First-principles data

Within DFT-r2SCAN, Ba8RuNb7O28 (P1, #1) is found to have a ΔH_f of -2.92 eV atom⁻¹.

eitelite Na2Mg(CO3)2 was studied in r²SCAN+rVV10, where its ΔH_f equals -2.08 eV atom⁻¹.

Within DFT-r2SCAN, BiSb3Se6 (P2_1/m, #11) is found to have a ΔH_f of -0.30 eV atom⁻¹.

Within DFT-r2SCAN, Y36Mo5TeO72 (P-1) is found to have a ΔH_f of -3.53 eV atom⁻¹.

Within DFT-r2SCAN, Ag9Ge2O8(NO3) (P1, #1) is found to have a ΔH_f of -0.62 eV atom⁻¹.

V2WCr (Immm) was studied in DFT-r2SCAN, where its ΔH_f equals 0.01 eV atom⁻¹.

Li4Cu3Mn3Sn2O16 (Cm, #8) was studied in r²SCAN+U, where its ΔH_f equals -1.69 eV atom⁻¹.

Ca3Ni4Sn4 (I-43m, #217) was studied in DFT-r2SCAN, where its ΔH_f equals -0.46 eV atom⁻¹.

Ta2WOs (Fm-3m) was studied in DFT-r2SCAN, where its ΔH_f equals -0.35 eV atom⁻¹.

ScSb7(PO4)8 (Cm, #8) was studied in rev-vdW-DF2, where its ΔH_f equals -2.08 eV atom⁻¹.

BaDy2O4 (Pnma, #62) was studied in DFT-r2SCAN, where its ΔH_f equals -3.61 eV atom⁻¹.

When PtO2 (phase not stated) is measured, the formation enthalpy is -133.98 kJ/mol (298 K). beta-PtO2 (spin-restricted) was studied in r²SCAN+U+rVV10, where its ΔH_f equals -0.71 eV atom⁻¹.

Within r²SCAN+rVV10, Bi2OTe2 (P4/nmm, #129) is found to have a ΔH_f of -0.54 eV atom⁻¹.

Within r²SCAN+rVV10, RbAuSnSe3 (C2/m, #12) is found to have a ΔH_f of -0.64 eV atom⁻¹.

Within DFT-r2SCAN, NiZn2 (P4/mmm, #123) is found to have a ΔH_f of -0.18 eV atom⁻¹.

Measurements on NiS2 (Pa-3) find a formation enthalpy of -124.9 kJ/mol (298 K). Within DFT-r2SCAN, pyrite-type NiS2 (Pa-3) is found to have a ΔH_f of -0.43 eV atom⁻¹.